First-principles data

GeLaMn2Si [I4mm] was studied in SevenNet-0 (machine-learned potential), where its heat of formation equals -0.53 eV atom⁻¹.
Within DFT-r2SCAN, Ni5Pt [P-3m1] is found to have a near-Fermi-level density of states (DOS, window half-width ≈ 0.2 eV) of 1.020 states/eV per atom, a spin polarization near the Fermi level of -70.66 % and a largest on-site spin moment of 0.888 Bohr magnetons.
Within HSE12, the BeHgS2 (11-20) surface [R3m] (7.5 Å film) is found to have a calculated minimum vertical band gap of 2.978 eV.
Within DFT-HSE06, Au8Pd3 [C2/m] is found to have a near-Fermi-level density of states (DOS, window half-width ≈ 0.4 eV) of 0.232 states/eV per atom.
Mo8Ta3 [C2/m] was studied in PET-MAD-S 1.6 (machine-learned potential), where its lowest optical-branch frequency at the BZ center (negative for an imaginary mode) equals 113.1 cm⁻¹.
A neutral titanium vacancy (VTi) (site 3 of 3) in Si8Ti5W3 [Pmm2] (32-atom cell) was studied in DFT-HSE06, where its near-Fermi-level density of states (DOS, window half-width ≈ 0.4 eV) equals 0.388 states/eV per atom.
Within DFT-PBEsol, CGe2La2Sc2 [I4/mmm] (remark: doubtful: the average over energy may be far from the value at the Fermi level itself, and can even change the other way) is found to have a near-Fermi-level density of states (DOS, window half-width ≈ 0.4 eV) of 0.327 states/eV per atom.
A sheet of Fe2Ga2S5 [P-3m1] (1 layer) was studied in rVV10 (remark: not the ground state), where its heat of formation equals -0.49 eV atom⁻¹.
Within MACE-MPA-0+D3(BJ) (machine-learned potential), ordered Sr0.75Ca0.25ZrO3 [P-42m] is found to have a cell volume per atom of 14.0 A^3/atom.
Within DFT-HSE06, the AsMnRu2 (110) surface [Fm-3m] (8.4 Å film) (remark: doubtful: it includes the strain energy of another functional's geometry) is found to have a surface energy per unit area of 1.65 J/m^2.
A neutral calcium vacancy (VCa) (13-fold site) in ordered Sr0.5Ca1.5Zn [P4mm] (24-atom cell) was studied in DFT-HSE06, where its near-Fermi-level density of states (DOS, window half-width ≈ 0.4 eV) equals 0.722 states/eV per atom.
Substitutional iron on the vanadium site (Fe_V) in MoSe3TeV [P3m1] (1 in 4) was studied in DFT-HSE06 (remark: doubtful), where its net μ_spin per cell equals 0.903 Bohr magnetons and its largest on-site spin moment equals 2.828 Bohr magnetons.
SbAs3Te6 [P21/m] was studied in rVV10, where its calculated widest DOS gap near the Fermi level E_F equals 0.273 eV and its calculated electronic gap between occupied and empty levels equals 0.273 eV.
PdV8 [I4/mmm] was studied in PET-OMat-S (machine-learned potential), where its cell volume per atom equals 13.6 A^3/atom.
A (100) film of CoSnZn (about 10 Å thick (on the ordered crystal's own axes), with Fe for the outermost Co) was studied in DFT-PBEsol, where its net magnetization equals 0.33 μB/atom.
A neutral selenium vacancy (VSe) in ordered Cd0.5Zn0.5S0.75Se0.25 [Amm2] (32-atom cell, from the pure elements) was studied in AM05 (remark: doubtful: it includes the strain energy of another functional's geometry), where its energy of formation equals 2.53 eV.
the Mo4V5 (110) surface [I4/mmm] (6.4 Å film) was studied in DFT-HSE06, where its near-Fermi-level density of states (DOS, window half-width ≈ 0.2 eV) equals 0.862 states/eV per atom.
A neutral Zn vacancy (site 1 of 3) in Ca2Zn4InGa3 [P-4m2] (30-atom cell) was studied in SG4, where its near-Fermi-level density of states (DOS, window half-width ≈ 0.4 eV) equals 0.375 states/eV per atom.
Substitutional phosphorus on the selenium site (PSe) (site 2 of 3) in ordered Sn0.5Ge0.5Se0.5Te0.5 [P3m1] (1 in 9) was studied in DFT-HSE06, where its calculated widest DOS gap near the Fermi level E_F equals 0.536 eV and its calculated electronic gap between occupied and empty levels equals 0.000 eV.
Neutral cadmium on the arsenic site (CdAs) in cadmium silicon arsenide [P-4m2] (32-atom cell, from the pure elements) was studied in vdW-DF3-opt1 (remark: doubtful: it includes the strain energy of another functional's geometry), where its energy of formation equals 0.83 eV.
indium monotelluride [R-3m] was studied in HSE06+D3, where its calculated minimum vertical band gap equals 0.941 eV and its directionally averaged hole effective mass (harmonic mean) equals 0.206 m_0. When InTe (I4/mcm) is measured, the band gap is 0.22 eV (polycrystal, optical absorption). When InTe (tetragonal, I4/mcm) is measured, the hole mass is 0.26 m_e.
Within DFT-HSE06, substitutional aluminum on the scandium site (AlSc) in rock-salt scandium monoselenide [Fm-3m] (1 in 16) (remark: doubtful: it includes the strain energy of another functional's geometry) is found to have a substitution energy of 2.32 eV.
Within DFT-HSE06, the AsBiNa6 (11-20) surface [P-6m2] (13.1 Å film) is found to have an electron affinity of 3.37 eV.
Within r2SCAN-L, orthorhombic perovskite bismuth indate [Pna21] is found to have a photon energy at which the absorption coefficient reaches 10 μm⁻¹ of 3.365 eV, a reflectance at 589 nm of 19.32 %, a refractive index n (λ = 589 nm) of 2.569, an extinction coefficient k at 589 nm of 0.000, a refractive index n (λ = 193 nm) of 1.871 and an extinction coefficient k at 193 nm of 1.493.
Substitutional zinc on the aluminum site (ZnAl) (next to 6 Al, 2 Cu and 4 Mo) in Al10CuMo4Ni [Pmmm] (1 in 20) was studied in DFT-HSE06, where its substitution energy equals -0.21 eV.
A neutral molybdenum vacancy (VMo) (site 2 of 2) in zinc molybdate [C2/m] (24-atom cell, from the pure elements) was studied in vdW-DF-cx, where its energy of formation equals 10.45 eV.
Within evGW0@r2SCAN, AgHS [Aem2] is found to have a calculated energy gap of 3.30 eV.
A neutral carbon vacancy (VC) (next to 3 Si and 1 Sn) in C3Ge3Si4Sn2 [P1] (24-atom cell, from the pure elements) was studied in MS0 (remark: doubtful: it includes the strain energy of another functional's geometry), where its energy of formation equals 0.30 eV.
Li2AgAsSeS3 [Cm] was studied in DFT-HSE06, where its heat of formation equals -0.65 eV atom⁻¹.
Substitutional copper on the manganese site (CuMn) (site 2 of 2) in manganese antimony telluride [P-1] (1 in 4) was studied in DFT-r2SCAN (remark: not the ground state; doubtful: it includes the strain energy of another functional's geometry), where its substitution energy equals 1.48 eV.
Within DFT-PBEsol, neutral titanium on the strontium site (TiSr) (site 2 of 2) in O9Sr3Ta2Ti [P-3m1] (45-atom cell) is found to have a near-Fermi-level density of states (DOS, window half-width ≈ 0.4 eV) of 0.267 states/eV per atom.
Within HSE03, the Ca4F2O3 (110) surface [C2/m] (12.6 Å film) is found to have a calculated minimum vertical band gap of 3.187 eV.